Within r2SCAN meta-GGA, Li2ZnSiS4 in Pc is found to have a largest principal value of the r2SCAN BTE lattice thermal conductivity tensor at room temperature of 8.08 W/(m K).
Within r2SCAN meta-GGA, 2H-CuScO₂ is found to have an E_f of -2.60 eV per atom.
Within r2SCAN meta-GGA, Y₄N₃ in R3̄m, No. 166 is found to have a crystal density of 5.44 g/cm³, a decomposition energy (negative if stable) of 20 meV per atom, a crystal binding energy relative to isolated atoms of 6.07 eV per atom and a Fermi-level density of states of 0.22 per eV per atom.
La4Co in I41/amd was studied in r2SCAN+rVV10, where its crystal density equals 6.34 g/cm³, its decomposition energy (negative if stable) equals -11 meV per atom, its crystal binding energy relative to isolated atoms equals 4.40 eV per atom and its Fermi-level density of states equals 1.17 per eV per atom.
BaLaCuTe₃ in Pnma, No. 62 was studied in HSE06 with spin-orbit coupling where it matters, at 300 K, where its m*_DOS,h (HSE06) equals 0.67 mₑ and its electron density-of-states effective mass (HSE06) equals 0.52 mₑ.
ZrNb₂C₂ in Immm, No. 71 was studied in r2SCAN meta-GGA, where its E_f equals -0.74 eV per atom.
Within Boltzmann equation in r2SCAN+U, with Sb's mass set to 180.9, FeTiSbO6 in P42nm (temperature: 300, mass of: Sb, mass: 180.9) (remark: without scattering by spins) is found to have a directionally averaged κ_L at room temperature from the r2SCAN+U phonon BTE with one element's mass altered of 12.72 W/(m K), a κ_L along the highest-κ_L direction with one element's mass modified (BTE, r²SCAN+U, 300 K) of 13.30 W/(m K), a κ_lat along the lowest-conductivity axis (T = 300 K, BTE, r²SCAN+U, mass of one atomic species changed) of 12.43 W/(m K), a lattice thermal conductivity anisotropy ratio κ_max/κ_min at room temperature (BTE, r2SCAN+U, one element's mass changed) of 1.07, a directionally averaged lattice thermal conductivity of the isotopically pure crystal at room temperature from the Boltzmann transport equation using r²SCAN+U, with an altered atomic mass for one element of 12.84 W/(m K) and a r²SCAN+U phonon BTE thermal conductivity in the a direction at room temperature with a modified mass for one atomic species of 12.43 W/(m K).
Within r2SCAN with the coupling to phonons, Er₅As₄Se in Immm, No. 71 is found to have a γ (r2SCAN, with SOC correction if any) of 4.66 mJ/(mol K²).
Within r2SCAN meta-GGA, YZr₂N₃ in P3̄m1, No. 164 is found to have an E_f of -1.96 eV per atom.
In experiments on PbClF (P4/nmm), the optical gap is 4.59 eV (single crystal, transmission edge). Within HSE06 hybrid DFT, matlockite (PbClF) in P4/nmm is found to have a calculated minimum direct band gap of 4.58 eV.
Within HSE06 hybrid DFT, AgMgGaTe₃ in C222₁, No. 20 is found to have an E_f of -0.61 eV per atom.
Within r2SCAN+rVV10, Mg₂P₂Se₆ in R3̄, No. 148 is found to have a bulk modulus K of 28 GPa.